| compound | space group | case | functional | result | observed |
|---|---|---|---|---|---|
| D0a TiCu3 | - | (0 0 1) surface plane | r²SCAN | surface formation energy 1.9 J/m2 | - |
| Ti3Ru | Immm | (011) surface | DFT-LDA | surface formation energy 2.5 J/m2 | - |
| brownmillerite Ba2In2O5 | - | - | r2SCAN+rVV10 | computed E_gap 1.4 eV | optical gap 2.94 eV (at an unstated temperature, by diffuse reflectance spectroscopy, on a polycrystal) |
| Rb3BP2 | C2/c | (001) surface | r2SCAN+rVV10 | surface formation energy 0.3 J/m2 | - |
| trigonal Sc2MoO6 | P321 | - | r2SCAN+rVV10 | mass density 4.51 g/cm^3; decomposition energy ΔEd (compound minus competing phases) 8 meV/atom; cohesive energy 6.63 eV atom⁻¹ | - |
| trigonal V3SeCl7 | P3m1 | (0001) surface plane | r²SCAN | surface formation energy 0.0 J/m2 | - |
| orthorhombic VOCl | Pmmn | - | r2SCAN+rVV10 | mass density 3.49 g/cm^3; decomposition energy ΔEd (compound minus competing phases) -3 meV/atom; cohesive energy 5.30 eV atom⁻¹ | density 3.44 g/cm³ (FeOCl type, 298 K, pycnometer) |
| monoclinic BaB2S4 | Cc | - | the study of doping limits (r2SCAN+rVV10, against HSE06's band edges) | n-type Fermi-level limit below EC 0.81 eV | - |
| MnRh4Ge2 | R-3m | - | r²SCAN | cell volume per atom 15 Å3/atom | - |
| PrAgAl | Pnma | - | r²SCAN | mass density 6.57 g/cm^3; decomposition energy ΔEd (compound minus competing phases) 33 meV/atom; N(EF) 0.85 per eV per atom | - |
| orthorhombic NbPdTe5 | Cmcm | - | vdW-DF-cx | cell volume per atom 27 Å3/atom | - |
| orthorhombic BiTiO3Br | Pnma | - | HSE | computed E_gap 3.7 eV | - |
| orthorhombic GeSeS | I212121 | - | r2SCAN+rVV10 | incompressibility 25 GPa | - |
| monoclinic CdSiAsP | Cc | (0 1 0) surface plane | r2SCAN+rVV10 | surface formation energy 0.8 J/m2 | - |
| monoclinic Cd2ZnSe3 | Cc | - | r2SCAN+rVV10, without spin-orbit coupling, over all directions | CBM effective mass 0.11 m0 | - |
| CsCl-type MnZn | - | - | r²SCAN | mass density 7.09 g/cm^3; decomposition energy ΔEd (compound minus competing phases) -11 meV/atom; cohesive energy 2.46 eV atom⁻¹; N(EF) 0.38 per eV per atom | - |
| Cs2PbO2 | P-1 | - | r2SCAN+rVV10 | cell volume per atom 28 Å3/atom | - |
| trigonal La2YO3 | P-3m1 | (10-12) surface plane | r2SCAN+rVV10 | surface formation energy 1.1 J/m2 | - |
| Ba2Sr5Ca5 | C2/m | - | r²SCAN | incompressibility 13 GPa | - |
| CsWN2 | Fd-3m | (110) surface | r²SCAN | WF 1.5 eV | - |
| Bi5Al3Br12 | R-3c | - | r²SCAN | modulus of rigidity 4 GPa; Young's modulus (Y) 12 GPa | - |
| Sr3WO6 | Cc | (111) surface | r²SCAN | surface formation energy 1.0 J/m2 | - |
| tetragonal VPd6Au | P4/mmm | - | r²SCAN | cell volume per atom 15 Å3/atom | - |
| β-Mn-type Mo3Al2C | - | (3 1 0) surface plane | r²SCAN | WF 4.4 eV | - |